Task: estimate the DFT (PBEsol) result for P2O2Se (I4/mmm) (constrained to the P2O2S lattice).
Answer: average nearest-neighbor distance 2.141 Å and mean distance d_avg of the 22 nearest atoms from the Se site 3.051 Å

Q: What does DFT (LDA) give for MgSn2ZnO4 (Imm2) (P = 3 GPa)?
A: The theoretical E_g is 1.28 eV.

Q: What does SevenNet-0+D3(BJ) (machine-learned potential) give for Ba3ZrSn2O9 (P-3m1)?
A: The volume per atom is 14.7 Å^3/atom.

Q: What does MACE-MPA-0 (machine-learned potential) give for CaLaAlO4 (I4mm) (ε_biax = +3% in the (110) plane)?
A: The volume per atom is 12.8 Å^3/atom.

Q: What does DFT (PBE) give for RuCo2Si6 (P-3m1)?
A: The volume per atom is 13.6 Å^3/atom.

Task: estimate the AM05 result for NiMoAl10 (P312) (ε_biax = -0.5% in the (0001) plane).
Answer: volume per atom 14.7 Å^3/atom

Task: estimate the DFT (LDA) result for MnS (F-43m) (P = 2 GPa).
Answer: net magnetization 2.06 Bohr magnetons per atom

Q: What does DFT (PBE) give for an atomically thin sheet of GeCrTe3?
A: The theoretical E_g is 0.37 eV.

Task: estimate the DFT (PBEsol) result for V2SnSiH2 (Pmm2).
Answer: volume per atom 11.1 Å^3/atom

Task: estimate the GFN1-xTB (tight binding) result for WMoSe4 (P-6m2) (+1.2% biaxial strain in the (0001) plane).
Answer: volume per atom 19.8 Å^3/atom

Q: What does PET-OMAD-S (machine-learned potential) give for LuScInN3 (Imm2)?
A: The VRH shear modulus G is 118.8 GPa, the Hill Young's modulus E_H is 296.3 GPa, the Poisson's ratio (Voigt–Reuss–Hill average) is 0.246, the polycrystalline P-wave velocity is 6.419 km s⁻¹, the speed of sound (shear waves, polycrystal) is 3.724 km s⁻¹ and the θ_D from elastic constants is 534.9 K.

Task: estimate the DFT (PBE) result for V3AlO6 (R3).
Answer: largest atomic spin magnetic moment 1.221 μ_B

Q: What does DFT (r2SCAN) give for ZrTiSi4 (C2/m) (+1% biaxial strain in the (010) plane, other dimensions held)?
A: The D(E) averaged from about 0.4 eV below to about 0.4 eV above E_F is 0.285 states/eV per atom, the strain energy per atom is 2.731 meV atom⁻¹ and the direction-averaged in-plane stress σ_ip (positive for tension) is 2.935 GPa.

Q: What does DFT (PBE) give for KScBiTaO6 (P4mm)?
A: The ρ is 5.844 g/cm³, the average nearest-neighbor distance is 2.154 Å, the a-axis lattice constant is 4.003 Å, the c is 10.11 Å and the mean distance d_avg of the 12 nearest atoms from the Sc site is 2.668 Å.

Task: estimate the BLYP result for Pb2TiSnO6 (Fm-3m) (uniaxial strain ε = -1% along [110]).
Answer: strain energy per atom 0.460 meV atom⁻¹ and uniaxial stress (tension positive) -1.363 GPa

Q: What does rev-vdW-DF2 give for W4SSe7 (P3m1) (ε_biax = +2.4% in the (0001) plane)?
A: The electron effective mass is 0.46 m0.

Q: What does DFT (r2SCAN) give for In2Ge2O5 (P-3m1)?
A: The electron effective mass is 0.21 m0.

Task: estimate the DFT (PBE) result for Ti3CN2 (P2_1/m) (ε_biax = -1% in the (001) plane).
Answer: theoretical E_g 0.00 eV

Q: What does DFT (r2SCAN) give for Ca2LaCP (P4mm) (-1.5% biaxial strain in the (001) plane) (remark: doubtful: the gap is so narrow that the bands may be crossed or inverted)?
A: The theoretical direct band gap is 0.918 eV.

Q: What does DFT (LDA) give for L11 NiCu (uniaxial strain ε = -0.8% along [1-100])?
A: The mean magnitude of the group velocity on the Fermi surface is 3.708 10⁵ m/s and the strain energy per atom is 0.745 meV atom⁻¹.

Task: estimate the DFT (PBEsol) result for GaAlO3 (R3m) (constrained to the InAlO3 lattice).
Answer: theoretical direct band gap 1.550 eV
Experiment gives GaAlO3 (alloy, R-3c) a band gap of 6.45 eV (film, XPS energy-loss onset).

Q: What does DFT (r2SCAN) give for HfZrO4 (Pc)?
A: The electron effective mass is 1.95 m0.

Q: What does DFT (PBEsol) give for BAlSb2 (P-4m2) (uniaxial strain ε = +1.2% along [110])?
A: The theoretical E_g is 0.00 eV.

Task: estimate the DFT (PBE) result for rutile VO2 (P42/mnm) (-1.2% biaxial strain in the (001) plane).
Answer: net magnetization 0.33 Bohr magnetons per atom

Q: What does HSE06@PBE give for Hg3Zn3TeS2Se3 (P31m)?
A: The theoretical direct band gap is 0.875 eV.

Q: What does EAM (force field) give for NiCo2Al6 (P4/mmm) (P = 4 GPa)?
A: The volume per atom is 16.3 Å^3/atom.

Task: estimate the DFT (PBEsol) result for SrCa4S5 (R-3m).
Answer: electron effective mass 0.40 m0

Task: estimate the DFT (PBE) result for Ge3SiO8 (C2) (+3% uniaxial strain along [100], other dimensions held) (remark: doubtful).
Answer: harmonic mean of the directional hole effective masses 2.946 m0

Q: What does DFT (PBEsol) give for CsCl-type CoAl (ε = +4.5% along [111], all other strain components zero)?
A: The lowest zone-center optical phonon frequency (negative if imaginary) is 276.1 cm-1.

Q: What does optB88-vdW give for MoSTe (R3m) (ε_biax = -2.4% in the (0001) plane) (remark: without LO-TO splitting)?
A: The maximum zone-center phonon frequency (no LO-TO splitting) is 406 cm-1.

Task: estimate the DFT (PBE) result for Ag.
Answer: D(E) averaged from about 0.2 eV below to about 0.2 eV above E_F 0.270 states/eV per atom, mean magnitude of the group velocity on the Fermi surface 14.22 10⁵ m/s, VRH shear modulus G 26.37 GPa, Hill Young's modulus E_H 71.95 GPa, single-crystal elastic constant C11 103.2 GPa and single-crystal elastic constant C12 81.13 GPa
When it is measured, the shear modulus is 30.3 GPa (fcc), the Young's modulus is 82.7 GPa (293 K, isotropic aggregate), the C11 is 124 GPa (single crystal, 300 K) and the C12 is 89.4 GPa (single crystal).

Task: estimate the optB88-vdW result for HfZr3N4 (Cmmm) (remark: doubtful: it includes the strain energy of another functional's geometry).
Answer: E_f -2.08 eV per atom